DFT results

Crystal, Symmetry, Case, lab value, Functional, Result
SnC2O6, C2, -, -, PBEsol, orientationally averaged effective hole mass (harmonic average) 2.034 mₑ
K4HBr3, P4/mmm, -, -, PBEsol, compression modulus 15 GPa
bismuth oxyselenide (Bi2O2Se), I4/mmm, pressurized to 4.5 GPa, "Bi2O2Se (I4/mmm) at ambient pressure: hole mass = 0.3 m_e (single crystal, transverse, ARPES)", LDA, orientationally averaged effective hole mass (harmonic average) 0.472 mₑ
Ta2SrCaO6, P4/mmm, -, -, MACE-MPA-0 (machine-learned potential), isotropic shear modulus μ (Hill approximation) 61.19 GPa; VRH-averaged elastic modulus E 165.6 GPa; second-order elastic constant C11 362.6 GPa; second-order elastic constant C12 103.0 GPa; second-order elastic constant C13 99.25 GPa; second-order elastic constant C33 364.9 GPa
aluminum niobate (AlNbO4), P-4m2, -, -, LAK, theoretical band gap 2.58 eV
indium(III) selenide (In2Se3), -, 2D slab, -, PBE, ionization potential 6.18 eV
LiInO, P4/mmm, "under biaxial strain of -2.25% in the (001) plane, other dimensions fixed", -, LDA, DOS within ~0.2 eV of E_F 0.134 states/eV per atom; strain energy per atom 7.809 meV per atom; direction-averaged in-plane stress σ_ip (positive for tension) -4.800 GPa
TaNbS5, P2/m, -, -, r²SCAN, formation energy from the elements -0.77 eV/atom